Calculated properties

Compound, Symmetry, Case, Method, Calculated band gap [eV], observed
Ag1 Al3 Ni1, "P3m1, No. 156", +1.2% biaxial strain in the (0001) plane, LDA, 0.00, -
ordered In0.5Al0.5P, "R-3m, No. 166", -, LDA, 0.00, "In0.5Al0.5P (zincblende random alloy, F-43m): smallest direct gap 2.6 eV (film, low-temperature optical absorption)"
cubic BaPbO3, -, -, LDA, 0.00, -
Ge3 N4, "Fd-3m, No. 227", on the lattice of Si3N4, PBE, 2.83, -
CuAu-ordered GaAlN2, P-4m2, -, GW (G0W0@PBEsol), 4.10, -
Al1 In1 N5 Sc3, "I4mm, No. 107", +3% biaxial strain in the (110) plane, LAK, 0.98, -
ordered Ga1.5Al0.5O3, "Cm, No. 8", -, HSE06@PBE, 4.50, "Ga1.5Al0.5O3 (alloy, monoclinic beta, C2/m): band gap 5.15 eV (film, XPS energy loss onset)"
ScPbPBr2, P-6m2, -, GW (G0W0@PBE), 1.60, -
Se2 Sn1 Te1 Zn2, "P3m1, No. 156", at 1.5 GPa, HSE06@PBE, 0.62, -
Hf2ZrTiO8, P2/m, +1.5% uniaxial strain along [001], r2SCAN, 2.72, -
monoclinic NbTe2, -, "+1.6% biaxial strain in the (001) plane, other dimensions held", r2SCAN+rVV10, 0.00, "unstrained NbTe2 (C2/m): band gap 0 eV (a metal, no gap)"
Al1 Ga1 O6 Sc2, "P-6m2, No. 187", at 16 GPa, HSE06, 5.75, -